FePtPdNi [Pmmm] | r2SCAN | net magnetization 1.27 μB per atom
alpha-FeSO4 [Cmcm] | PBE | net magnetization 0.67 μB per atom
TlV3O8 [P21/m] | PBE+U | net magnetization 0.00 μB per atom
FeCl2 (ferrous chloride) [R-3m] | LDA | net magnetization 1.33 μB per atom; vs experiment: saturation moment per atom = 1.467 μB (single crystal, in a saturating field, 4.2 K, saturation magnetisation above the metamagnetic transition)
Nd2NiO4 [I4/mmm], at 9 GPa | HSE06 (remark: not the ground state) | net magnetization 1.14 μB per atom
MoPdSi [F-43m] | PBE | net magnetization 0.63 μB per atom
CoZnOS [P3m1] | PBEsol | net magnetization 0.74 μB per atom
CoPd [P-6m2] | PBEsol | net magnetization 1.11 μB per atom; vs experiment: CoPd (phase not stated): saturation moment per atom = 1.16 μB
ScBiTi2O6 [P4/mmm] | PBE | net magnetization 0.07 μB per atom
VSnSe4, two-dimensional crystal, -2% in-plane uniaxial strain perpendicular to the shortest lattice vector | WC (remark: doubtful) | net magnetization 0.13 μB per atom
CaNi2Cr2O8 [P1] | PBE+U | net magnetization 0.46 μB per atom
BaV4O8 [C2/m] | PBE+U | net magnetization 0.15 μB per atom
AgMnGeO4 [P6_222] | r2SCAN | net magnetization 0.19 μB per atom
L10 iron platinum [P4/mmm] | SCAN | net magnetization 1.74 μB per atom; vs experiment: net moment = 1.7 μB/atom
V2STe2 [P-6m2], alternating spin-up and spin-down (11-20) planes | TPSS | net magnetization 0.00 μB per atom
NiZrF6 [Fm-3m] | B3LYP | net magnetization 0.25 μB per atom
La2TiVS6 [Fm-3m] | PBE | net magnetization 0.16 μB per atom
VOBr (vanadium(III) oxybromide), two-dimensional crystal, biaxially strained in plane by +0.75% | PBEsol | net magnetization 0.67 μB per atom
Ta6Mn16Si7 [R-3m] | PBE | net magnetization 0.13 μB per atom
Li2Cr3SeO8 [R-3m] | PBEsol | net magnetization 0.57 μB per atom
Hf3VO8 [P-4m2], at 6 GPa | r2SCAN | net magnetization 0.08 μB per atom
Ba3NiP2O9 [P6_3/mmc] | r2SCAN | net magnetization 0.13 μB per atom
Fe3Co2Pt [P2/m] | PBE | net magnetization 1.97 μB per atom
CrFeCuGa [P4mm], at 16 GPa | LAK | net magnetization 0.00 μB per atom